rhombohedral Sn₅Bi₃ (R3m); LDA; volume 29.5 Å3/atom
tetragonal ordered Hf₀.₅Zr₀.₅O₂ (I4₁/a), uniaxial strain ε = -0.8% along [001]; PET-MAD-S 1.6 (machine-learned potential); volume 11.1 Å3/atom
rhombohedral LiAsSe₂ (R3̄m); r2SCAN+rVV10; volume 20.2 Å3/atom [expt.: LiAsSe2 (Cc): volume = 21.74 Å³/atom (100 K, diffraction)]
hexagonal MoVS₄ (P6̄m2); PBE+D3(BJ); volume 16.9 Å3/atom
In8P7As (Fmm2); GFN1-xTB (tight binding); volume 26.8 Å3/atom
orthorhombic lithium metasilicate (Cmc2₁), (100) biaxial strain, ε = -2.4%; PET-OMat-S (machine-learned potential); volume 9.8 Å3/atom [expt.: unstrained Li2SiO3 (Cmc21): volume = 9.84 Å³/atom (diffraction)]
SnC (P-6m2); GGA-PBE; volume 14.8 Å3/atom
rutile GeO2 (P42/mnm); GGA-PBE; volume 9.9 Å3/atom [expt.: volume = 9.22 Å³/atom (diffraction)]
AuCu3-type LaPb₃, (001) biaxial strain, ε = +1%; r²SCAN; volume 30.5 Å3/atom [expt.: unstrained LaPb3 (Pm-3m): volume = 29.52 Å³/atom (diffraction)]
orthorhombic Ni₅AuSn₂ (Amm2), at a pressure of 5 GPa; MACE-MPA-0 (machine-learned potential); volume 13.5 Å3/atom
trigonal ordered InTe₀.₁₂₅S₀.₃₇₅Se₀.₅ (P3m1); LDA; volume 28.1 Å3/atom
β-NiZn (Pm-3m); GGA-PBEsol; volume 11.5 Å3/atom [expt.: volume = 12.30 Å³/atom (diffraction)]
benitoite-type BaTiSi₃O₉, (101̄0) biaxial strain, ε = +0.5%; rigid-ion Morse (force field); volume 13.9 Å3/atom [expt.: unstrained BaTiSi3O9 (P-6c2): volume = 13.31 Å³/atom (diffraction)]
wurtzite indium antimonide; r²SCAN; volume 35.2 Å3/atom [expt.: InSb (F-43m): volume = 33.98 Å³/atom (diffraction)]
cubic LiBaLuTeO₆ (F4̄3m); r²SCAN; volume 12.2 Å3/atom
monoclinic ordered W₀.₂₅Mo₀.₇₅N (C2/m); r²SCAN; volume 10.0 Å3/atom
cubic gold (Fm3̄m), (001) biaxial strain, ε = -2.25%; PBE+D3(BJ); volume 17.1 Å3/atom [expt.: unstrained Au (Fm-3m): volume = 16.88 Å³/atom (293 K, diffraction)]
clinoenstatite-type magnesium metagermanate; GGA-PBEsol; volume 10.9 Å3/atom [expt.: volume = 10.88 Å³/atom (293 K, diffraction)]
tetragonal Ru₄N₃ (I4/mmm); GGA-PBEsol; volume 10.3 Å3/atom
orthorhombic ordered Sr₀.₅Ca₀.₅NbO₃ (Imm2); r²SCAN; volume 12.8 Å3/atom
ScInAl2N4 (P2/m); PET-MAD-S 1.6 (machine-learned potential); volume 10.0 Å3/atom
orthorhombic CsIn₂FeF₁₀ (Pmma); PBE+U; volume 15.7 Å3/atom
trigonal ordered Ga₀.₅Al₀.₅As (P3m1); r²SCAN; volume 22.9 Å3/atom
hexagonal LiAgB₂ (P6̄m2), at a pressure of 6 GPa; PBE+D4; volume 10.6 Å3/atom
rhombohedral LaYAl₂O₆ (R32), uniaxial strain ε = +2.4% along [112̄0]; r²SCAN; volume 10.7 Å3/atom
half-Heusler titanium nickel tin (F4̄3m), (001) biaxial strain, ε = +0.75%; rev-vdW-DF2; volume 17.8 Å3/atom [expt.: unstrained TiNiSn (F-43m): volume = 17.44 Å³/atom (diffraction)]
rhombohedral ordered Ge₀.₁₂₅Si₀.₈₇₅ (R3), (0001) biaxial strain, ε = -1.5%; Tersoff (force field); volume 18.3 Å3/atom
monoclinic AlB₂N₃ (Cc); r²SCAN; volume 8.9 Å3/atom
NiCu2Zn (P4/mmm); optB88-vdW; volume 11.8 Å3/atom [expt.: volume = 12.01 Å³/atom (diffraction)]
monoclinic InGa₂N₃ (Cm), (100) biaxial strain, ε = -2%; GFN1-xTB (tight binding); volume 13.8 Å3/atom
hexagonal RuCu (P6̄m2); GGA-PBEsol; volume 12.6 Å3/atom
orthorhombic copper antimony ditelluride (Pnma); PBE+D3(BJ); volume 28.0 Å3/atom